## SrAlSi (space group P4/nmm, no. 129)
HSE06 results
remark: doubtful: it includes the strain energy of another functional's geometry
heat of formation: -0.3 eV per atom

## VW (space group Pm-3m), 1 + 1 superlattice
r2SCAN+SOC results
density of electronic states g(E) within roughly 0.4 eV on either side of the Fermi level: 0.882 states/eV per atom
direction-averaged ω$_p$: 7.556 eV
orientationally averaged ρλ figure of merit: 5.959 10⁻¹⁶ Ω m²

## CoPt$_3$Ni$_4$ (space group P4/mmm, no. 123)
MACE-MPA-0 (machine-learned potential) results
incompressibility: 220 GPa

## SrSnF$_6$ (space group R$\bar{3}$, no. 148)
r2SCAN results
polycrystalline shear modulus in the Voigt-Reuss-Hill approximation: 7.15 GPa
polycrystalline Young's modulus (Hill): 11.80 GPa
stiffness matrix element C11: 13.00 GPa
stiffness matrix element C12: -9.35 GPa
stiffness matrix element C13: 2.51 GPa

## HgInSe (space group P$\bar{6}$m2, no. 187), at the lattice parameters of HgAlSe
TPSS results
density of electronic states g(E) within roughly 0.2 eV on either side of the Fermi level: 0.163 states/eV per atom

## Au₂Ni₄MnMgN₂ (space group I4/mmm)
optPBE-vdW results
remark: not the ground state
net magnetization: 0.4 μB/atom

## thallium antimony ditelluride (space group R3m, no. 160)
PBEsol results
heat of formation: -0.2 eV per atom

## MgFe$_2$O$_3$ (space group Immm, no. 71)
PBEsol+SOC results
net magnetization: 1.3 μB/atom

## KLi$_2$SbSe$_3$S (space group Cm, no. 8)
PBEsol results
remark: without LO-TO splitting
highest-frequency Γ mode without LO–TO splitting: 357 cm^-1

## Al5PAsSb3 (space group R3m)
PBEsol results
calculated direct gap E$_g$,dir: 0.335 eV

## AuGaTe2 (space group I-42d), +3.6% uniaxial strain along [110]
PBEsol results
strain averaged over the two transverse directions: -1.194 %

## CdSiCl$_6$ (space group R$\bar{3}$, no. 148)
r2SCAN results
remark: without LO-TO splitting
highest-frequency Γ mode without LO–TO splitting: 368 cm^-1

## TiSn3C4 (space group R3m)
HSEsol results
calculated E$_{gap}$: 1.6 eV

## aluminum orthoniobate (space group P2$_1$2$_1$2, no. 18)
MS1 results
volume: 10 A^3/atom

## ZrPtGe (space group F-43m), at 3 GPa
HSE06 results
volume: 19 A^3/atom
experimental value: ZrPtGe (Pnma) at ambient pressure: volume 16.91 Å³/atom (295 K, diffraction)

## TaPtRhZn (space group I$\bar{4}$m2, no. 119)
SevenNet-l3i5 (machine-learned potential) results
frequency of the lowest Γ-point optical mode (negative values denote imaginary frequencies): 82.25 cm^-1

## ordered Zr$_{0.5}$Ti$_{0.5}$Au$_4$ (space group P4/m, no. 83)
HSE06 results
remark: doubtful
density of electronic states g(E) within roughly 0.2 eV on either side of the Fermi level: 0.305 states/eV per atom

## PtPdNi2Si2 (space group P4mm)
r2SCAN results
heat of formation: -0.7 eV per atom

## TiPtAl (space group P6$_3$/mmc, no. 194), uniaxially strained by +2.4% along [11$\bar{2}$0]
HSE06 results
volume: 15 A^3/atom

## TiSi$_3$C$_4$ (space group P3m1, no. 156)
r2SCAN results
a: 3.126 Å
c-axis lattice parameter: 10.40 Å
theoretical density: 3.398 g/cm³
average nearest-neighbor distance: 1.906 Å
distance from silicon to the closest atom in its first coordination shell: 1.879 Å
longest Si–X distance (X = first-shell neighbor): 1.907 Å

## Ag$_2$HgPbS$_2$Se$_2$ (space group Fmm2, no. 42)
optB88-vdW results
remark: doubtful: it includes the strain energy of another functional's geometry
heat of formation: -0.1 eV per atom

## ordered Cd$_{0.5}$Hg$_{0.5}$MnTe$_2$ (space group P3m1, no. 156), at the lattice parameters of CdHgZn$_2$Te$_4$
HSE06 results
frequency of the lowest Γ-point optical mode (negative values denote imaginary frequencies): 19.14 cm^-1

## NdHI$_2$ (space group P6$_3$/mmc, no. 194), under +0.75% shear between [11$\bar{2}$0] and [0001]
r2SCANh results
largest local magnetic moment (spin contribution): 2.717 μ_B

## Li2Be2PBi (space group P4mm)
HSE06 results
calculated direct gap E$_g$,dir: 1.143 eV

## Hf$_3$Co$_2$In$_3$ (space group P$\bar{6}$2m, no. 189)
r2SCAN results
volume: 18 A^3/atom

## BeCd$_2$Hg$_3$Te$_6$ (space group P3m1, no. 156)
PBEsol results
remark: without LO-TO splitting
highest-frequency Γ mode without LO–TO splitting: 456 cm^-1

## CuGaC$_4$PN$_3$ (space group R3m, no. 160)
r2SCAN+D3(BJ)-ATM results
direction-averaged optical dielectric constant: 2.887
direction-averaged n(0): 1.699
refractive index difference n$_e$ − n$_o$: 0.241

## Nb8Hf (space group I4/mmm)
GFN1-xTB (tight binding) results
remark: without LO-TO splitting
highest-frequency Γ mode without LO–TO splitting: 197 cm^-1

## BaHN (space group Pnma, no. 62)
r2SCAN+D3(BJ) results
static dielectric constant: 20

## ZrMo$_3$B$_4$ (space group Pmm2, no. 25)
optB86b-vdW results
density of electronic states g(E) within roughly 0.2 eV on either side of the Fermi level: 0.382 states/eV per atom

## SnCoGe (space group F$\bar{4}$3m, no. 216)
PET-OMat-S (machine-learned potential) results
v$_L$ (polycrystal): 4.295 km s⁻¹
transverse sound velocity v$_t$ of the polycrystalline aggregate: 2.004 km s⁻¹
Debye temperature from elastic constants: 259.0 K

## Au6Ag (space group P4/mmm)
SevenNet-l3i5 (machine-learned potential) results
polycrystalline shear modulus in the Voigt-Reuss-Hill approximation: 19.19 GPa
polycrystalline Young's modulus (Hill): 54.48 GPa
stiffness matrix element C11: 128.8 GPa
stiffness matrix element C12: 110.6 GPa
stiffness matrix element C13: 102.7 GPa
stiffness matrix element C33: 127.5 GPa